Computed values

TaPt3 [Pm-3m] by r2SCAN meta-GGA -> volume 16 Å³/atom; vs experiment: TaPt3 (Pmmn): volume 15.39 Å³/atom (diffraction)